Computed values

Q: What does hybrid DFT (HSE06) give for KO3At [R3c]?
A: The volume is 17.0 Å³ per atom.

Task: estimate the DFT (r2SCAN) result for Ti2TaNbGe2 [P-4m2].
Answer: volume 17.0 Å³ per atom

Task: estimate the PET-MAD-S 1.6 (machine-learned potential) result for orthorhombic Al3Cu2PtRh2 [#35].
Answer: bulk modulus 167 GPa

Task: estimate the rVV10 result for Ba2ScAsS2O4 [I4/mmm] (remark: doubtful: it includes the strain energy of another functional's geometry).
Answer: formation energy -2.06 eV per atom

As measured, unstrained HgTe (F-43m) has a volume of 33.85 Å³/atom (diffraction).
Task: estimate the optPBE-vdW result for tetragonal HgTe [#136] (+1% equibiaxial strain in (001)).
Answer: volume 40.0 Å³ per atom

Task: estimate the DFT (r2SCAN) result for tetragonal Cs2N3I [#127].
Answer: electron effective mass 0.65 electron masses

Q: What does PET-OMat-S (machine-learned potential) give for trigonal Hf2CN4 [#164] (-2% [0001] uniaxial strain)?
A: The energy relative to the unstrained cell is 4.247 meV/atom and the uniaxial stress, positive in tension is -5.409 GPa.

Q: What does DFT (r2SCAN) give for HgCd3S2Te2 [P3m1] (on the lattice of HgZn3S2Te2)?
A: The mean distance to the nearest neighbour is 2.490 Å and the mean distance from the Cd site to its 4 nearest neighbours is 2.542 Å.

Q: What does PET-MAD-S 1.6 (machine-learned potential) give for tetragonal Ba3BN3 [#123]?
A: The volume is 20.9 Å³ per atom.

Task: estimate the hybrid DFT (HSE06) result for BaPtO3 [Cmcm].
Answer: calculated smallest direct gap 2.434 eV

Experiment gives Ga2S3 (Cc) a highest zone-centre phonon of 411 cm⁻¹ (powder, infrared spectroscopy).
Q: What does hybrid DFT (HSE06) give for monoclinic Ga2S3 [Cc] (remark: without LO-TO splitting)?
A: The highest zone-center phonon is 409 cm⁻¹.

Task: estimate the DFT-PBEsol result for orthorhombic Pb3HgS2Se2 [#25] (remark: without LO-TO splitting).
Answer: highest zone-center phonon 184 cm⁻¹

Task: estimate the r2SCAN+rVV10 result for orthorhombic TiCdCu2S2Se2 [#42].
Answer: formation energy -0.79 eV per atom

Experimentally, KLiSO4 (P63) has a volume of 14.12 Å³/atom (diffraction).
Q: What does MS-B86bl give for tetragonal KLiSO4 [#82]?
A: The volume is 16.8 Å³ per atom.

Task: estimate the DFT (LDA) result for hexagonal VTe2 [#187] (using the MoTe2 cell parameters).
Answer: magnetic moment 0.30 μB per atom

Q: What does TASK give for OsHBr6 [C2/m] (at 4 GPa)?
A: The largest spin moment on one atom is 1.826 μB.

Q: What does r2SCAN+SOC give for tetragonal TiSrSb [#139]?
A: The density of states within about 0.2 eV of the Fermi level is 0.958 states/eV per atom.

Task: estimate the DFT (LDA) result for cubic PdSi2 [#225] (using the NiSi2 cell parameters) (remark: without LO-TO splitting).
Answer: highest zone-center phonon 398 cm⁻¹

Task: estimate the DFT (r2SCAN) result for monoclinic BiCaSe3 [#12] (remark: without LO-TO splitting).
Answer: highest zone-center phonon 214 cm⁻¹

Task: estimate the DFT-PBEsol result for tetragonal AuIrY2C [#123].
Answer: bulk modulus 134 GPa

Q: What does DFT (r2SCAN) give for BaPbBO3Br [P3] (+2.4% biaxial strain in the (0001) plane)?
A: The strain normal to the (0001) plane is -2.289 %.

In experiments on VYO4 (zircon, I41/amd), the band gap is 3.8 eV (single crystal, optical absorption and reflectance).
Task: estimate the TASK result for tetragonal VYO4 [#125].
Answer: calculated band gap 2.97 eV

Task: estimate the PET-OMAD-S (machine-learned potential) result for Sn3Si5GeC3 [Cm] (+3% biaxial strain in the (001) plane, other dimensions held).
Answer: energy relative to the unstrained cell 23.17 meV/atom and mean in-plane stress, positive in tension 6.416 GPa

Q: What does hybrid DFT (HSE06) give for trigonal Zn2HgCd3S6 [#156]?
A: The calculated smallest direct gap is 1.827 eV.